zinc-blende ZnSe (F-43m), Ga substituting for Zn, 1 in 16 / GGA-PBEsol / computed widest gap near the Fermi level: 0.979 eV / computed gap between filled and empty levels: 0.000 eV [observed: undoped ZnSe (F-43m): band gap 2.58 eV (298 K)]
ordered Hf0.25Zr0.5Ti0.25O2 (I-4, no. 82), V_Hf⁰, supercell of 48 atoms / RPBE / computed widest gap near the Fermi level: 2.536 eV / computed gap between filled and empty levels: 0.419 eV
AlGaInP3 (P3m1, no. 156), Cd_In, biaxially strained by +1% in the ordered crystal's own (0001) plane, 1 out of 4 / r2SCAN+D4 / computed widest gap near the Fermi level: 1.290 eV / computed gap between filled and empty levels: 0.000 eV
sillimanite (Al2SiO5) (Pnma) / HSE06@PBE / computed widest gap near the Fermi level: 7.084 eV / computed gap between filled and empty levels: 7.084 eV [observed: band gap 9.1 eV (single crystal, XPS valence edge plus core-level electron energy loss onset)]
ordered In0.25Ga0.5Al0.25P (Cm, no. 8), In_Al⁰, supercell of 32 atoms / GGA-PBEsol / computed widest gap near the Fermi level: 1.010 eV / computed gap between filled and empty levels: 1.010 eV
nitratine (NaNO3) (R-3c, no. 167), Si_N, 12.5% Si-doped / DFT-LDA / computed widest gap near the Fermi level: 2.811 eV / computed gap between filled and empty levels: 0.064 eV
2H delafossite GaCuO2, Li_i⁰, supercell of 32 atoms / GGA-PBEsol / computed widest gap near the Fermi level: 0.723 eV / computed gap between filled and empty levels: 0.000 eV [observed: undoped GaCuO2 (delafossite): optical gap 3.6 eV (direct absorption edge)]
lithium niobite (NbLiO2) / GGA-PBEsol / computed widest gap near the Fermi level: 1.664 eV / computed gap between filled and empty levels: 1.664 eV
Na2H6SeSO10 (P1, no. 1) / PBE0+D3(BJ) / computed widest gap near the Fermi level: 6.814 eV / computed gap between filled and empty levels: 6.814 eV
ScNaSe2O6 (Pnma, no. 62), Y_Sc, 1 in every 4 substituted / r²SCAN / computed widest gap near the Fermi level: 4.323 eV / computed gap between filled and empty levels: 4.323 eV [observed: undoped ScNaSe2O6 (Pnma): optical gap 5.5 eV (298 K, UV-vis diffuse reflectance)]
ordered Ba0.5Sr0.5TiO3 (R3m, no. 160), V_Ti⁰ (site 2 of 2), supercell of 30 atoms / GGA-PBE / computed widest gap near the Fermi level: 1.140 eV [observed: Ba0.5Sr0.5TiO3 (alloy, Pm-3m): optical gap 3.96 eV (film)]
double perovskite NbScBa2O6 / DFT-LDA / computed widest gap near the Fermi level: 2.692 eV / computed gap between filled and empty levels: 2.692 eV
ordered AlAs0.5Sb0.5 (R3m, no. 160), Pb_Al (next to 1 As and 3 Sb), 1 in every 14 substituted / r²SCAN / computed widest gap near the Fermi level: 0.731 eV / computed gap between filled and empty levels: 0.000 eV
zinc-blende SiGe (F-43m), neutral Ge interstitial, 32-atom cell / HSE / computed widest gap near the Fermi level: 0.655 eV / computed gap between filled and empty levels: 0.655 eV [observed: Si0.5Ge0.5 (alloy, amorphous): optical gap 1.43 eV (film, hydrogenated a-Si,Ge:H, about 50 at.% Ge, magnetron sputtered, Tauc plot)]
ZrSiC2 (R3m), neutral Si-on-Zr antisite, 28-atom cell / GGA-PBEsol / computed widest gap near the Fermi level: 1.205 eV / computed gap between filled and empty levels: 1.205 eV
ordered Mg0.25Cd0.5Zn0.25O (P3m1, no. 156), V_Zn⁰, supercell of 32 atoms / DFT-LDA / computed widest gap near the Fermi level: 0.382 eV / computed gap between filled and empty levels: 0.000 eV
ordered GaP0.25As0.75 (Pmm2, no. 25), As_P⁰, supercell of 32 atoms / r²SCAN / computed widest gap near the Fermi level: 1.345 eV / computed gap between filled and empty levels: 1.345 eV [observed: GaP0.25As0.75 (alloy, F-43m): band gap 1.72 eV (film, photoluminescence)]
ordered Zn2Sn0.5Si0.5O4 (I-4, no. 82) / DFT-LDA / computed widest gap near the Fermi level: 1.861 eV / computed gap between filled and empty levels: 1.861 eV
Al2InSb3 (I-4m2, no. 119), H_i⁰, supercell of 30 atoms / HSE (remark: doubtful) / computed widest gap near the Fermi level: 0.690 eV
NaK2Cl3 (P-3m1, no. 164), Cs_K, 1 in every 8 substituted / GGA-PBEsol / computed widest gap near the Fermi level: 4.920 eV / computed gap between filled and empty levels: 4.920 eV
ordered Sc0.5In0.125Al0.25Ga0.125N (P2/m, no. 10), Zn_Al, 1 in every 4 substituted / r²SCAN / computed widest gap near the Fermi level: 1.362 eV / computed gap between filled and empty levels: 0.000 eV
ordered MgGe0.5Si0.5O3 (R3, no. 146) / MS2 / computed widest gap near the Fermi level: 4.757 eV / computed gap between filled and empty levels: 4.757 eV
Al4PAs2Sb (Pmm2), Se substituting for P, 1 in 4 / rSCAN / computed widest gap near the Fermi level: 0.873 eV / computed gap between filled and empty levels: 0.000 eV
LiF (Fm-3m), neutral Li interstitial, 54-atom cell / r²SCAN / computed widest gap near the Fermi level: 10.10 eV / computed gap between filled and empty levels: 0.000 eV [observed: undoped LiF (Fm-3m): optical gap 12.61 eV (at an unstated temperature)]
ordered AlP0.5As0.5 (P3m1, no. 156), Cd_Al (site 4 of 6), 1 in every 24 substituted / GGA-PBE (remark: doubtful: the moment doesn't fit the electron count, so bands are partly filled on this k-mesh) / computed widest gap near the Fermi level: 1.269 eV / computed gap between filled and empty levels: 0.000 eV
MgCd2STe2 (Imm2), Al substituting for Cd (next to 2 S and 2 Te), under +2% of biaxial strain in the (100) plane ({100} on the underlying tetragonal axes), 25% Al / GGA-PBEsol / computed widest gap near the Fermi level: 0.244 eV / computed gap between filled and empty levels: 0.000 eV
Li2PdO2 (Immm) / HSE06@PBE / computed widest gap near the Fermi level: 2.997 eV / computed gap between filled and empty levels: 2.997 eV
Ti2ZrPb3O9 (Cmm2, no. 35), Zr_Ti⁰, supercell of 30 atoms / mBJ / computed widest gap near the Fermi level: 2.973 eV / computed gap between filled and empty levels: 2.973 eV
24R-SiC, Al_Si (site 8 of 8), 12.5% Al-doped / GGA-PBE / computed widest gap near the Fermi level: 0.992 eV / computed gap between filled and empty levels: 0.000 eV [observed: undoped SiC (24R, R3m): band gap 2.73 eV]
ordered Ge1.5Si1.5N4 (R-3m, no. 166), Ge_Si⁰ (4-fold site), supercell of 28 atoms / PBE0@PBE / computed widest gap near the Fermi level: 3.705 eV / computed gap between filled and empty levels: 3.705 eV
cubic AlN (F-43m, no. 216), Zn_Al, 12.5% Zn-doped / HSE06+D3(BJ) / computed widest gap near the Fermi level: 3.642 eV / computed gap between filled and empty levels: 0.000 eV / net spin moment of the cell: 1 μB / largest spin moment on one atom: 0.182 μB [observed: undoped AlN (zincblende, F-43m): band gap 5.4 eV (indirect)]
Ga2BP3 (Cc, no. 9), V_P⁰ (site 3 of 3), supercell of 36 atoms / r²SCAN / computed widest gap near the Fermi level: 0.922 eV / computed gap between filled and empty levels: 0.000 eV